HSE06@PBE gives Si2GeO6 in C222, No. 21 ((001) biaxial strain, ε = -2.4%) a computed lowest direct bandgap of 6.411 eV.
r2SCAN gives tetragonal YPO4 a computed lowest direct bandgap of 6.885 eV. As measured, YPO4 (I41/amd) has a band gap of 8.1 eV.
HSE06 predicts that Ge2TeSe in Pmc21 (+1.2% biaxial strain in the (001) plane) has a computed lowest direct bandgap of 1.055 eV.
HSE06@PBE gives cubic ZrO2 in Fm-3m a computed lowest direct bandgap of 5.720 eV. When ZrO2 (monoclinic, P21/c) is measured, the smallest direct gap is 5.3 eV (electron energy loss spectroscopy).
r2SCAN predicts that SiO2 in I4/mmm, No. 139 has a computed lowest direct bandgap of 5.940 eV. Measurements on SiO2 (P42/mnm) find an optical gap of 8.75 eV (single crystal, 290 K, optical absorption threshold).
GW (G0W0 from PBE) gives alpha-CsPbBr3 (+2.25% [001]/[110] shear strain) a computed lowest direct bandgap of 2.695 eV.
PBE gives TlGaF4 in I-4m2 a computed lowest direct bandgap of 4.391 eV.
HSE06@PBE predicts that Hf2GeSiO8 in Pm, No. 6 (+3% [001]/[010] shear strain) has a computed lowest direct bandgap of 4.462 eV.